tetragonal zirconium tin oxide (ZrSnO₄) [I4₁md] by MACE-MPA-0 (machine-learned potential) => enthalpy of formation -2.60 eV/atom
tetragonal CuAl₃As₂Se₂ [P4̄m2], lattice fixed to that of CuAl₃As₂Te₂ by DFT (r2SCAN) => softest optical mode frequency at q = 0 (negative if unstable) 57.87 cm^-1
orthorhombic barium lithium silver phosphide (Ba₄Li₃AgP₄) [Imm2] by DFT (r2SCAN) => average volume per atom 25.8 Å3/atom
orthorhombic Ca-Cu compound Ca₃Cu₂ [Immm] by PET-OMAD-S (machine-learned potential) => average volume per atom 25.9 Å3/atom
WAlO4 [C2/m] by DFT (r2SCAN) => minimum nearest-neighbour distance for W 1.912 Å
monoclinic ordered Al₀.₅In₀.₅Se [Cm] by DFT (r2SCAN) => softest optical mode frequency at q = 0 (negative if unstable) 23.80 cm^-1
monoclinic Ag₂Sb₂O₇ [C2/m] by HISS => density of states N(E) averaged over approximately EF ± 0.4 eV 0.208 states/eV per atom
rhombohedral sodium scandium silver chloride (NaScAg₂Cl₆) [R3], (0001) biaxial strain, ε = +1.5% by hybrid DFT (HSE06) => theoretical lowest direct band-gap energy E_dir 4.469 eV
hexagonal Nb-Ni-Al compound Nb₂NiAl₃ [P6₃/mmc] by r2SCAN+rVV10 => enthalpy of formation -0.59 eV/atom
trigonal sodium gallium selenide (NaGaSe₂) [P3̄m1] by DFT-PBEsol (remark: doubtful) => total (electronic + ionic) dielectric constant 19.5
monoclinic AuAsTe₄ [C2/m] by r2SCAN+SOC => enthalpy of formation 0.02 eV/atom
AgCaCoH6 [F-43m] by DFT-PBEsol (remark: doubtful: two programs disagree under PBEsol) => softest optical mode frequency at q = 0 (negative if unstable) -31.72 cm^-1
monoclinic ordered Rb₀.₅K₀.₅O [C2/c] by MACE-MPA-0 (machine-learned potential) => Debye temperature ΘD from the average sound velocity 228.8 K
In2Al3As5 [R-3m] by DFT-PBEsol => theoretical electronic band gap 0.00 eV
InP [P-6m2] by DFT-PBEsol => density of states N(E) averaged over approximately EF ± 0.2 eV 0.480 states/eV per atom, average band velocity magnitude at EF 8.686 10⁵ m/s, Voigt–Reuss–Hill shear modulus 25.86 GPa, aggregate Young's modulus Y (VRH) 69.46 GPa, energy relative to zinc blende 347.5 meV/atom, νH 0.343 [observed: InP (F-43m): shear modulus 34.3 GPa (isotropic average of measured elastic constants), Poisson's ratio 0.36; InP (zincblende, F-43m): Young's modulus 92 GPa (single crystal, 300 K, any direction within (111) plane, derived from measured elastic constants, ultrasound velocity)]
Ru2SiGe3 [P3m1], on the lattice of Sn2SiGe3 by HSEsol+SOC (remark: doubtful: a control may not isolate what it is meant to, or may not be quite as described) => density of states N(E) averaged over approximately EF ± 0.2 eV 0.378 states/eV per atom
TaNb2Mo3Al2 [C2] by SevenNet-l3i5 (machine-learned potential) => average volume per atom 16.5 Å3/atom
monoclinic ScSbSe₃ [P2₁/m], [100] axis strained uniaxially by +1% by rVV10 => theoretical lowest direct band-gap energy E_dir 0.898 eV
monoclinic Na₂In₂OSe₃ [C2], lattice fixed to that of Na₂Ga₂OSe₃ by r2SCAN+D4 (remark: without LO-TO splitting) => highest optical phonon frequency at Γ 572 cm^-1
cubic Ti-Co compound TiCo₇ [Fm3̄m] by DFT (r2SCAN) (remark: doubtful) => average volume per atom 11.3 Å3/atom
cubic Sc-W-V compound ScWV₄ [F4̄3m] by hybrid DFT (HSE06) => theoretical electronic band gap 0.00 eV
rhombohedral Sc₂ZnGeO₆ [R3] by SevenNet-l3i5 (machine-learned potential) => enthalpy of formation -2.52 eV/atom
wurtzite InSb, -4.5% biaxial (0001) strain at constant perpendicular cell length by DFT-PBEsol => half-trace of the in-plane stress tensor (compression negative) -5.750 GPa
hexagonal barium nickel oxide (BaNiO₃) [P6₃mc], [112̄0] axis strained uniaxially by -1.5% by DFT-PBEsol => unit cell dimension a 5.587 Å, c lattice constant 4.790 Å, mass density 6.322 g/cm3, mean nearest-neighbor separation 2.045 Å, smallest first-neighbour distance of barium 2.760 Å, longest Ba bond length in the first coordination shell 3.491 Å [observed: unstrained BaNiO3 (P63mc): a = 5.631, c = 4.808 Å (diffraction)]